Calculations on zinc-blende boron arsenide (+2.25% shear, axes [110] and [001]) with GFN1-xTB (tight binding) yield a calculated band gap of 1.14 eV. As measured, unstrained BAs (zincblende, F-43m) has a band gap of 1.83 eV (single crystal, UV-Vis transmission).
Calculations on 1T-platinum diselenide (P-3m1) ((0001)-plane biaxial strain: +1.6%) with DFT-r2SCAN yield a calculated band gap of 0.00 eV. Measurements on PtSe2 (1T, P-3m1) find a band gap of 0.62 eV (film, bilayer, scanning tunneling spectroscopy).
With HSEsol, we obtain for an isolated sheet of PbBrI a calculated band gap of 3.43 eV.
With DFT-PBE, we obtain for a sheet of HfPtS2Te2 (+1% uniaxial strain in its plane, at right angles to a shortest lattice vector) a calculated band gap of 0.00 eV.
Calculations on ScBaPI2 (P-6m2) (pressure: 6 GPa) with DFT-r2SCAN yield a calculated band gap of 0.74 eV.
With DFT-PBEsol, we obtain for Nb2Ta3 (I4/mmm) (constrained to the Nb2W3 lattice) a calculated band gap of 0.00 eV.
Calculations on AsTaO4 (Cmmm) (pressure: 4.5 GPa) with DFT-PBEsol yield a calculated band gap of 0.55 eV.
Calculations on HfSiCSn (P3m1) (constrained to the GeSiCSn lattice) with DFT-r2SCAN yield a calculated band gap of 0.00 eV.
With DFT-PBE, we obtain for GaAl3O6 (R3) (+5.4% shear, axes [11-20] and [0001]) a calculated band gap of 4.74 eV. When GaAl3O6 (alloy, R-3c) is measured, the band gap is 7.88 eV (film, XPS energy-loss onset).
Calculations on BiSbSe2Te (R3m) (+2.4% (0001) biaxial strain, out-of-plane dimension fixed) with B3LYP yield a calculated band gap of 1.06 eV. When unstrained BiSbSe2Te (tetradymite solid solution, R-3m) is measured, the band gap is 0.3 eV (77 K, scanning tunneling spectroscopy).
With GW (G0W0@PBE), we obtain for TaVSe5 (Pm) a calculated band gap of 1.07 eV.
Calculations on Ca2PbO4 (Pbam) with PBE0@PBE yield a calculated band gap of 3.44 eV. Experimentally, it has an optical gap of 2.94 eV (from a Tauc plot, at an unstated temperature, by diffuse reflectance, on a powder).